First-principles data

At the AM05 level, BiFe3GaMn3 (space group P-6m2) (-1% uniaxial strain along [0001]) shows a density of states within about 0.2 eV of the Fermi energy of 0.915 states/eV per atom, an electron spin polarization in an energy window around EF of 10.99 % and a largest local spin magnetic moment μ_spin of 2.155 μ_B.

According to PET-OMat-S (machine-learned potential), BeS2 (space group Cccm) has a volume of 21.1 Å^3/atom.

According to GGA-PBE, ordered Mg0.5Zn0.5Te (space group P1) (Cm order with 58% unlike pairs) has a volume of 31.8 Å^3/atom.

According to MACE-MPA-0 (machine-learned potential), HfZr2SiO8 (space group Pmmm) has a lowest zone-center optical phonon frequency (negative if imaginary) of -214.7 cm-1.

At the r2SCAN+rVV10 level, Al3SbAs2 (space group I-4m2) shows a G_VRH of 39.31 GPa, a Young's modulus E in the Hill approximation of 99.48 GPa, a second-order elastic constant C11 of 132.0 GPa, a second-order elastic constant C12 of 28.69 GPa and a second-order elastic constant C13 of 52.48 GPa.

At the r2SCAN meta-GGA level, Al2P7Sc5 (space group C2/m) shows a minimum first-shell coordination distance d_min of P of 2.482 Å and a maximum distance from P to its first-shell neighbors of 2.687 Å.

According to GGA-PBE, PtNi3Si4 (space group Pm) (+1.12% shear strain between [100] and [010]) has a computed energy band gap of 0.00 eV.

At the PBE+D3(BJ) level, SSe5Sn4Te2 (space group P3m1) (+3% biaxial strain in the (0001) plane, other dimensions held) shows a density of states within about 0.4 eV of the Fermi energy of 0.274 states/eV per atom and an average in-plane stress (tensile positive) of 2.857 GPa.

As measured, GaP0.5As0.5 (alloy, F-43m) has a band gap of 2.05 eV. At the r2SCAN+D3(BJ) level, CuPt-ordered GaP0.5As0.5 (space group R3m) shows a computed energy band gap of 1.54 eV.

At the MACE-MPA-0 (machine-learned potential) level, Al3As3In2P2 (space group R3m) (-1% biaxial strain in the (11-20) plane) shows a volume of 24.1 Å^3/atom.

At the PBE+D3(BJ) level, ordered CdSe0.5Te0.5 (space group P-4m2) (-2.4% biaxial strain in the (001) plane) shows an E_strained − E_unstrained of 4.563 meV/atom and an average in-plane stress (tensile positive) of -0.988 GPa.

According to GGA-PBEsol, a free-standing 2D crystal of AsGaSe2Te (+3% biaxial strain in its plane) has a mean nearest-neighbour distance of 2.630 Å, a thickness t measured between outermost atomic centres of 6.200 Å, a minimum first-shell coordination distance d_min of Ga of 2.610 Å and a maximum distance from Ga to its first-shell neighbors of 2.793 Å.

According to PBE+D3(BJ), NaAgBrI (space group R3m) has a directional harmonic mean hole mass ⟨1/mh*⟩⁻¹ of 0.853 m_e.

At the r2SCAN meta-GGA level, CoPd3Cu2Sn6 (space group P-3m1) (-1% uniaxial strain along [0001]) shows a volume of 18.9 Å^3/atom.

At the DFT-LDA level, Ba2InSbSe5 (space group Cmc21) (+1.5% biaxial strain in the (001) plane) shows an average electron effective mass of 0.18 m_e.

At the PET-OMat-S (machine-learned potential) level, PtNi2 (space group P-3m1) shows a volume of 12.7 Å^3/atom.

According to PBE+U, Mn6NiO12Sn (space group Cm) has a lattice constant a of 10.69 Å, a lattice constant b of 7.376 Å, a lattice parameter c of 7.548 Å and an interaxial angle β in the conventional cell of 134.2 degrees.

According to PET-OMat-S (machine-learned potential), Mn2AuZn (space group P4/mmm) has an E_f of 0.01 eV atom⁻¹.

According to WC, GeCSe4 (space group C2/m) (remark: doubtful: the gap is so narrow that the bands may be inverted) has a directional harmonic mean hole mass ⟨1/mh*⟩⁻¹ of 0.919 m_e.

At the r2SCAN meta-GGA level, Cu3Ni3Si2 (space group R-3m) shows a volume of 11.0 Å^3/atom.

According to SCAN, ordered Ta0.75Nb0.25P (space group Pmm2) has a density of states within about 0.2 eV of the Fermi energy of 0.164 states/eV per atom.

In the lab, unstrained Nd2CuO4 (I4/mmm) shows a volume of 13.53 Å³/atom (diffraction). According to DFT-LDA, Nd2CuO4 (neodymium cuprate) (space group I4/mmm) (+1.5% uniaxial strain along [001]) has a volume of 12.4 Å^3/atom.

According to GGA-PBEsol, Mn3Si (trimanganese silicide) (space group Pm-3m) (on the lattice of Ni3Si) has a mean nearest-neighbour distance of 2.448 Å and an average distance from the Mn site to its 12 nearest neighbors of 2.448 Å.

At the PBE+D3(BJ) level, MoSe2Te2W (space group P3m1) (+4.5% shear strain between [11-20] and [0001]) shows a directional harmonic mean hole mass ⟨1/mh*⟩⁻¹ of 1.050 m_e, an E_strained − E_unstrained of 3.606 meV/atom and a shear stress τ of 1.113 GPa.